Simulation summary

formula & symmetry & case & theory & average volume per atom [Å^3/atom] & measured \\
\hline
H2 In1 N1 & P3m1 & - & SevenNet-0+D3(BJ) (machine-learned potential) & 13.7 & - \\
2H-copper aluminum oxide & P63/mmc & at a pressure of 8 GPa & PET-MAD-S 1.6 (machine-learned potential) & 9.5 & CuAlO2 (P63/mmc) at ambient pressure: volume 9.99 Å³/atom (diffraction) \\
C2HgN2S2 & C2/m & at 1 GPa & PET-OMAD-S+D3(BJ) (machine-learned potential) & 17.2 & C2HgN2S2 (C2/m) at ambient pressure: volume 20.12 Å³/atom (diffraction) \\
Si1 Ta1 Zr1 & I4/mmm & - & SG4 & 17.8 & - \\
CoPt8 & I4/mmm & - & HSE03 & 15.0 & - \\
Ge1 Pt1 Ti1 & P63mc & - & r²SCAN+rVV10 & 16.2 & - \\
ScCoZn & Imma & - & PBEsol & 14.3 & - \\
corundum-type V2O3 & R-3c & +0.8% uniaxial strain along [0001] & r2SCAN & 10.0 & unstrained V2O3 (R-3c): volume 9.88 Å³/atom (diffraction) \\
Ni2 Pd1 Pt3 Sb6 & R-3 & - & MACE-MPA-0 (machine-learned potential) & 20.1 & - \\
Sc1 Te3 Tl1 & Cmc21 & - & rVV10 & 34.1 & - \\
SrRh3Ga2 & P6/mmm & - & SCAN+rVV10 & 17.3 & - \\
As1 Mg1 Na1 O4 & I-4 & - & r2SCAN & 15.1 & - \\
In3As2Sb & Imm2 & - & PBEsol & 30.2 & - \\
Co1 Si1 Ta4 & I422 & -0.8% uniaxial strain parallel to [110] & HSE06 & 15.6 & - \\
Be2 Li1 Na1 Sb2 & P-3m1 & - & PBEsol & 19.4 & - \\
RhAl (rhodium aluminide) & P42/mmc & - & LDA & 13.6 & - \\